Computed values

PBEsol with the coupling to phonons gives ThSi2-type yttrium disilicide a Sommerfeld coefficient γ of 5.15 mJ/(mol K²).
r²SCAN+rVV10 predicts that ThTe$_{2}$I$_{2}$ (C2/m) has a volume of 40 Å³ per atom. In experiments on it, the volume is 39.44 Å³/atom (diffraction).
Boltzmann equation in PET-MAD, on a structure that the potential relaxed and DFT didn't predicts that BiSbO$_{3}$ (Pna2$_{1}$) (temperature: 300) has a mean lattice thermal conductivity at 300 K by the Boltzmann equation in a learned potential of 1.18 W/(m K), a lattice thermal conductivity in its best direction at 300 K by the Boltzmann equation in a learned potential of 1.48 W/(m K), a lattice thermal conductivity in its worst direction at 300 K by the Boltzmann equation in a learned potential of 0.77 W/(m K), a ratio of the best direction's lattice thermal conductivity to the worst's at 300 K by the Boltzmann equation in a learned potential of 1.92, a mean lattice thermal conductivity with one isotope of each element at 300 K by the Boltzmann equation in a learned potential of 1.18 W/(m K) and a mean width of the phonons, as a share of their frequency, at 300 K by the Boltzmann equation in a learned potential of 4.2 %.
HSE06 predicts that TlBiF$_{4}$ (P4/mmm) has a computed least direct gap of 5.05 eV.
r²SCAN+rVV10 gives Na2LiGa3Te6 (I4/mcm) a net moment of 0.0 μB per atom.
r²SCAN+rVV10 predicts that potassium tetrabromopalladate (K$_{2}$PdBr$_{4}$) (P4/mmm) has a lowest optical vibration of 54 cm⁻¹, a highest vibration at Γ, with the longitudinal shift of 255 cm⁻¹ and a total width of the hyperbolic ranges of 43 cm⁻¹.
r2SCAN gives Cs$_{5}$AgCl$_{4}$ (R-3m) (remark: without LO-TO splitting) a top optical phonon of 144 cm⁻¹.
r2SCAN gives Zr$_{5}$Sb$_{3}$Se (P6$_{3}$/mcm) a density of 7.71 g/cm³, an energy above competing phases of 33 meV/atom, a cohesive energy of 5.25 eV/atom and a states at Fermi level of 0.61 per eV per atom.
vdW-DF3-opt2 predicts that LiW$_{2}$N$_{4}$H$_{3}$ (P3m1) has a density of 8.41 g/cm³ and an energy above competing phases of 0 meV/atom.
r2SCAN gives HfTaN3 (Pmm2) an energy of formation of -1.3 eV per atom.
a calculation of effective masses (r²SCAN on HSE06's structure, without spin-orbit coupling) gives CsBa$_{2}$Ta$_{3}$O$_{10}$ (P4/mmm) a holes' distance to the next band at their edge of 0.00 eV, an electrons' least distance to the next band, among the states near their edge of 0.62 eV and a holes' least distance to the next band, among the states near their edge of 0.00 eV.
r²SCAN+rVV10 gives thallium(I) tellurite (Tl$_{2}$TeO$_{3}$) (Pna2$_{1}$) a shear modulus of 11.3 GPa and a Young's modulus of 29 GPa.
r2SCAN gives Th$_{3}$Al$_{2}$C (P4$_{1}$32) a density of 9.06 g/cm³, an energy above competing phases of 139 meV/atom, a cohesive energy of 5.70 eV/atom and a states at Fermi level of 0.89 per eV per atom.
the learned potential PET-MAD, at its own relaxed structure and not DFT's predicts that ThBe$_{2}$Ge$_{2}$ (I4/mmm) has a volume in a learned potential, at its own relaxed structure of 16.24 Å³ per atom, a formation energy in a learned potential, at its own relaxed structures of -0.357 eV per atom and an energy above rivals in a learned potential, at its own relaxed structures of 67 meV per atom.
the learned potential PET-MAD, at its own relaxed structure and not DFT's predicts that Zr$_{4}$PdSb (I422) has a volume, as a learned potential alone relaxes it of 21.75 Å³ per atom, a formation energy, as a learned potential alone relaxes it of -0.603 eV per atom and an energy above rivals, as a learned potential alone relaxes it of 27 meV per atom.
r²SCAN+rVV10 gives Cs2Ge2Br3Cl3 (P1) a density of 3.72 g/cm³ and a cohesive energy of 3.19 eV/atom.
r²SCAN, for one domain at 0 K predicts that LiMgPS$_{4}$ (I-4) has a size of the longitudinal piezoelectric coefficient d along c of 0.0 pC/N.
phonons alone in r²SCAN, at 300 K gives YbRu$_{2}$As$_{2}$ (I4/mmm) a mean free path of electrons at 300 K in r2SCAN of 11.1 nm.
r²SCAN+rVV10, averaged at 300 K gives CaGa$_{2}$As$_{2}$ (R-3m) a mean hole mass of 0.11 mₑ.
r2SCAN gives Ba$_{2}$InGaO$_{5}$ (Imma) a net moment of 0.0 μB per atom.
r2SCAN predicts that Li$_{5}$S$_{2}$Cl (Imm2) has a volume of 16 Å³ per atom.
r2SCAN predicts that LuBi2O4Cl (P4/mmm) has a density of 8.76 g/cm³, an energy above competing phases of -56 meV/atom and a cohesive energy of 4.90 eV/atom.
r2SCAN predicts that LiAl(CN$_{2}$)$_{2}$ (C2/c) has a computed band gap of 3.6 eV.
r2SCAN gives FeNiAs (P-62m) a volume of 13 Å³ per atom.